Simulation summary

We ran SevenNet-0 (machine-learned potential) on rhombohedral Mg₂Zn₃S₄Se [R3m] and found that its mean atomic volume is 22.0 A^3/atom.
We ran TPSS on Ga3N2P [P3m1] and found that its N(E) within ~0.4 eV of E_F is 0.062 states/eV per atom.
We ran AM05 on a 2D slab of ZrPtSe₄ and found that its VBM depth below vacuum is 4.90 eV.
When hexagonal RuNi₂Cu [P-6m2] is calculated with PBE, the mean atomic volume is 12.1 A^3/atom.
When Ti2TaCo6Pt3 [Pmm2] is calculated with PBE, the N(E) within ~0.4 eV of E_F is 0.899 states/eV per atom.
When CuPt-type Ga₂AsSb (Pm ordering, 50% unlike pairs) is calculated with PET-MAD-S 1.6 (machine-learned potential), the ΔE relative to the R3m configuration is 0.147 meV atom⁻¹.
When monoclinic zirconium orthosilicate (ZrSiO₄) [P2] is calculated with PBEsol, the lowest zone-center optical phonon frequency (negative if imaginary) is 49.89 cm-1, the relative permittivity ε_r (electronic contribution, averaged over directions) is 3.040 and the zero-frequency electronic refractive index (directional average) is 1.744. Experimentally, ZrSiO4 (zircon, I41/amd) has an electronic permittivity of 3.84 (at optical frequencies, approximate) and a refractive index of 1.95 (average value).
When monoclinic AlB₅N₆ [Cm] (at 16 gigapascals) is calculated with LDA, the a is 13.62 Å, the unit-cell edge length b is 2.577 Å, the lattice parameter c is 4.240 Å, the crystal density is 3.683 g cm⁻³, the average nearest-neighbor distance is 1.548 Å and the shortest center-to-vertex distance in the N coordination polyhedron is 1.471 Å.
When monoclinic IrAgCu₂ [P2/m] is calculated with LDA (remark: doubtful: it includes the strain energy of another functional's geometry), the E_form is 0.29 eV per atom.
When orthorhombic calcium hydride (biaxially strained by -2.4% in the (010) plane) is calculated with HSE06@PBE, the theoretical direct band gap is 4.977 eV.
We ran LDA on LaCrGe3 [P63/mmc] (+1.5% biaxial strain in the (10-10) plane) and found that its total magnetic moment per atom is 0.24 μB per atom. When unstrained LaCrGe3 (hexagonal, P63/mmc) is measured, the saturation moment per atom is 0.25 μB.
When rhombohedral Fe₅Pd₃Pt₂ [R-3m] is calculated with MACE-MPA-0 (machine-learned potential), the E_form is -0.01 eV per atom.
We ran PBEsol on alpha-yttrium trialuminide (biaxially strained by -2.4% in the (0001) plane) and found that its lowest zone-center optical phonon frequency (negative if imaginary) is 135.6 cm-1.
We ran PBE+U on cubic Cs₂NaCrF₆ [Fm-3m] and found that its total magnetic moment per atom is 0.30 μB per atom.
We ran TPSS on rhombohedral Ag₂TaNbO₆ [R3] (biaxially strained by +3.6% in the (0001) plane) and found that its CBM effective mass is 0.82 m_0.
We ran PBE on NiAs-type scandium monotelluride [P6₃/mmc] and found that its mean atomic volume is 25.7 A^3/atom.
We ran PBEsol on monoclinic CoCu₃Al₅ [P2/m] (at 4 gigapascals) (remark: doubtful) and found that its maximum site-projected spin moment is 0.348 Bohr magnetons.
When orthorhombic Cu₂InGaO₄ [Pmma] is calculated with PBE, the theoretical E_g is 0.35 eV.
When cubic Heusler Ni₂MnGa (biaxially strained by +1% in the (001) plane) is calculated with PBEsol, the mean atomic volume is 11.7 A^3/atom.
When trigonal MgZnO₂ [P3m1] (biaxially strained by +1.5% in the (0001) plane) is calculated with HSE06@PBE, the theoretical direct band gap is 3.053 eV. In the lab, MgZnO2 (alloy, P63mc) shows a band gap of 4.5 eV (film).
We ran rigid-ion Morse (force field) on MgO [Fm-3m] (+1.5% uniaxial strain along [110], other dimensions held) and found that its strain-induced change in total energy is 1.971 meV atom⁻¹ and its stress along the uniaxial loading direction (positive for tension) is 4.342 GPa.
We ran rev-vdW-DF2 on trigonal GeBi₃SbTe₇ [P3m1] and found that its mean atomic volume is 32.9 A^3/atom.
We ran WC on a 2D slab of NbSnS₄ and found that its N(E) within ~0.2 eV of E_F is 0.483 states/eV per atom.
We ran PBE on orthorhombic SrAl₃Ga [Cmmm] and found that its mean atomic volume is 22.0 A^3/atom.
When orthorhombic LaZrGa₂Pb₂ [Amm2] is calculated with PET-OMat-S (machine-learned potential) (remark: without LO-TO splitting), the highest-frequency Γ mode without LO–TO splitting is 183 cm-1.
When a 2D slab of ReNbS₂Te₂ is calculated with r²SCAN (remark: doubtful), the electron affinity is 3.56 eV.
When tetragonal yttrium tantalate (YTaO₄) [P-4m2] (at 2.5 gigapascals) is calculated with PBEsol, the mean atomic volume is 11.1 A^3/atom. Measurements on YTaO4 (P2/c) at ambient pressure find a volume of 12.25 Å³/atom (diffraction).
We ran r²SCAN on a 2D slab of GeBi₂Te₄ (in-plane strain: +2%, biaxial) and found that its lowest zone-center optical phonon frequency (negative if imaginary) is -42.28 cm-1.
When orthorhombic Pt₃Zn₃Sb₂ [Pmm2] (at 8 gigapascals) is calculated with PBEsol, the distance from zinc to the furthest atom in its first coordination sphere is 3.017 Å and the ΔV/V_0 is -5.795 %.
We ran LAK on tetragonal ZrFe₄Al₈ [I4/mmm] (ferromagnetically ordered) and found that its N(E) within ~0.4 eV of E_F is 0.436 states/eV per atom, its spin polarisation near the Fermi level is -21.84 % and its maximum site-projected spin moment is 2.092 Bohr magnetons.
When monoclinic Sr₂HfSnO₆ [C2/m] (at 12 gigapascals) is calculated with PBE, the mean atomic volume is 12.9 A^3/atom.
We ran PBE on Sc3GaN4 [P63mc] (on the lattice of In3GaN4) and found that its average nearest-neighbor distance is 2.080 Å and its average of the 4 shortest interatomic distances from the Sc site is 2.157 Å.